{"formula": "H-Si-NH-Si(O)-OCH3 dimer structure at a strain of −1%", "xc": "VASP (PBE, initial state)", "N 1s shift [eV]": -0.19, "Si 2p shift of the right atom [eV]": 0.76}
{"formula": "tetragonal La-Mg-Cu compound La2MgCu2", "sg": "P4/mbm, no. 127", "case": "(201) slab", "xc": "RPBE", "adsorption energy of N by RPBE [eV]": -1.53}
{"formula": "Ge: the Ge(001) surface with 3 O and 2 H added, structure a45d47", "xc": "Our DFT code (PBEsol)", "energy from the start [eV]": -0.31}
{"formula": "tetragonal cerium nickel silicide CeNiSi", "sg": "I4_1md, no. 109", "xc": "the free ion's multiplets", "free f ion's effective moment at 300 K [μB]": 2.6}
{"formula": "MoPt2-type VPt2", "xc": "DFT-PBE", "volume [Å³/atom]": 14.7, "measured": "volume 14.39 Å³/atom (diffraction)"}
{"formula": "GeSi alloy (Si fraction: 50%, dopant: B, doping level: 10^19.2/cm³, growth temperature: 900 °C)", "xc": "HSE (25% exact exchange in Si, 33% in Ge)", "acceptor level [eV]": 0.0179}
{"formula": "tetragonal Nb4PtSiSb2", "sg": "I4/mcm, no. 140", "xc": "DFT (r2SCAN)", "formation energy [eV/atom]": -0.43}
{"formula": "cubic Ba-Ir compound Ba2Ir", "sg": "Fm-3m, no. 225", "case": "(111) slab", "xc": "DFT-PBE", "surface energy [J/m2]": 0.34}
{"formula": "orthorhombic yttrium ruthenium tin carbide Y2Ru2SnC", "sg": "Immm, no. 71", "xc": "DFT (r2SCAN)", "theoretical band gap [eV]": 0.00}
{"formula": "cubic Ba-Pd-Ag compound Ba2PdAg", "sg": "Fm-3m, no. 225", "xc": "r²SCAN+rVV10", "net magnetic moment [μB/atom]": 0.00}
{"formula": "Cu on the Pd(100) seed (0.002 ML/s deposition at 250 K)", "xc": "PBE hop and exchange barriers with kinetic Monte Carlo", "atoms swapped into the seed [%]": 0.0}
{"formula": "monoclinic lithium neptunium oxide LiNpO4", "sg": "P2_1/c, no. 14", "xc": "hybrid DFT (HSE06)", "theoretical least direct gap [eV]": 3.24}
{"formula": "C15 SrPd2", "case": "(211) slab", "xc": "DFT (r2SCAN)", "surface energy [J/m2]": 1.09}
{"formula": "hexagonal potassium zirconium selenide KZr4Se5", "sg": "P6_3/mmc, no. 194", "xc": "DFT (r2SCAN)", "formation energy [eV/atom]": -1.53}
{"formula": "GaAs with 30% AlAs, doped with 10^19.65 cm⁻³ Zn, grown at 900 °C with anion share 0.6 and 10^−1 bar of hydrogen, annealed at 400 °C", "xc": "HSE (33% exact exchange) defect energies in mass action", "log10 of the holes per cm³": 19.65, "log10 of the compensating charge per cm³": 16.96, "log10 of the solubility per cm³": 19.94, "supersaturation [eV]": -0.134}
{"formula": "Hf2RePd", "sg": "Fm-3m", "case": "(111) surface", "xc": "r²SCAN+rVV10", "work function [eV]": 3.83}